Simulation summary

NbAgRu (P63/mmc); HSE06; lowest zone-centre optic mode frequency (negative when imaginary): -77.22 cm^-1
Ta4WV (P4/mmm); HSEsol; lowest zone-centre optic mode frequency (negative when imaginary): 18.61 cm^-1
L12 Pt3In (Pm-3m), +2.25% [111] uniaxial strain; PET-OMAD-S (machine-learned potential); lowest zone-centre optic mode frequency (negative when imaginary): 100.4 cm^-1
Sn2Ge2S3Se (Cm), under biaxial strain of +2% in the (001) plane, other dimensions fixed; r2SCAN (remark: doubtful: it relaxed to a cell whose proportions differ from the given one's by over 8%); lowest zone-centre optic mode frequency (negative when imaginary): 50.50 cm^-1
xenotime-type LuPO4, +1.5% [001] uniaxial strain; PBEsol; lowest zone-centre optic mode frequency (negative when imaginary): 118.4 cm^-1; average κ_L at 300 K: 12.11 W m-1 K-1; lattice thermal conductivity perpendicular to the c axis at 300 K: 11.36 W m-1 K-1; c-axis phonon thermal conductivity κ_ph at T = 300 K: 13.60 W m-1 K-1; κ_l,avg (300 K, no isotope scattering): 12.13 W m-1 K-1 [experimental value: unstrained LuPO4 (I41/amd): thermal conductivity 11.97 W/(m K) (polycrystal, 98% dense, 293 K, from thermal diffusivity and specific heat)]
Hf2VMo2 (R-3m), +3.6% [11-20] uniaxial strain; r2SCAN; lowest zone-centre optic mode frequency (negative when imaginary): 118.8 cm^-1
Mg2ZrS3O (Cm); r2SCAN+D3(BJ); lowest zone-centre optic mode frequency (negative when imaginary): 100.0 cm^-1; average high-frequency dielectric constant: 4.789; long-wavelength refractive index n_∞ averaged over polarisation directions: 2.188
NiCoO2 (R-3m), (0001) biaxial strain, ε = +3.6%; HSE06; lowest zone-centre optic mode frequency (negative when imaginary): 201.2 cm^-1
A15 V3Au, (001) biaxial strain, ε = +1.2%; PBEsol; lowest zone-centre optic mode frequency (negative when imaginary): 78.43 cm^-1
Pb2SiGe3 (Cm); PBEsol; lowest zone-centre optic mode frequency (negative when imaginary): 36.80 cm^-1
Mg6TeS4Se (Cm); r2SCAN; lowest zone-centre optic mode frequency (negative when imaginary): 68.70 cm^-1; average high-frequency dielectric constant: 4.123; long-wavelength refractive index n_∞ averaged over polarisation directions: 2.030
Sr2PI (P-3m1); PBEsol; lowest zone-centre optic mode frequency (negative when imaginary): 38.32 cm^-1; average high-frequency dielectric constant: 5.877; long-wavelength refractive index n_∞ averaged over polarisation directions: 2.424
ilmenite ZnSnO3; SevenNet-0 (machine-learned potential); lowest zone-centre optic mode frequency (negative when imaginary): 101.4 cm^-1
γ-GaSe, +1% [1-100] uniaxial strain; HSE06+D3; lowest zone-centre optic mode frequency (negative when imaginary): 57.52 cm^-1
BaNa2Mg (Fm-3m); vdW-DF3-opt2; lowest zone-centre optic mode frequency (negative when imaginary): 90.37 cm^-1
Cr2Tl (I4/mmm); PET-OMat-S (machine-learned potential); lowest zone-centre optic mode frequency (negative when imaginary): 95.23 cm^-1
LiIO3 (P63), -0.8% biaxial strain in the (0001) plane; r2SCAN; lowest zone-centre optic mode frequency (negative when imaginary): 101.7 cm^-1; average κ_L at 300 K: 2.442 W m-1 K-1; lattice thermal conductivity perpendicular to the c axis at 300 K: 2.360 W m-1 K-1; c-axis phonon thermal conductivity κ_ph at T = 300 K: 2.607 W m-1 K-1; κ_l,avg (300 K, no isotope scattering): 2.447 W m-1 K-1 [experimental value: unstrained LiIO3 (P63): thermal conductivity 1.27 W/(m K) (in the basal plane, 298 K), thermal conductivity 0.65 W/(m K) (along c, 300 K); unstrained LiIO3 (α, P63): thermal conductivity 0.65 W/(m K) (single crystal, along c)]
ScZr3 (P4/mmm); HSE12; lowest zone-centre optic mode frequency (negative when imaginary): 100.3 cm^-1
V4CrFe (P4/mmm), +2% biaxial strain in the (001) plane; HSE06; lowest zone-centre optic mode frequency (negative when imaginary): 108.6 cm^-1
Sr4Sc4In3Ga (I4mm), ε = +2% along [110], all other strain components zero; PET-OMat-S (machine-learned potential); lowest zone-centre optic mode frequency (negative when imaginary): 58.76 cm^-1
NiSn (P6_3/mmc), +1.5% [0001] uniaxial strain; PET-MAD-S 1.6 (machine-learned potential); lowest zone-centre optic mode frequency (negative when imaginary): 134.3 cm^-1
Ga2CO (R-3m); r2SCAN; lowest zone-centre optic mode frequency (negative when imaginary): 59.83 cm^-1
monoclinic Cu2SnS3; PBEsol; lowest zone-centre optic mode frequency (negative when imaginary): 55.25 cm^-1
SrAl2Si2O8 (P-3); r2SCAN; lowest zone-centre optic mode frequency (negative when imaginary): 108.5 cm^-1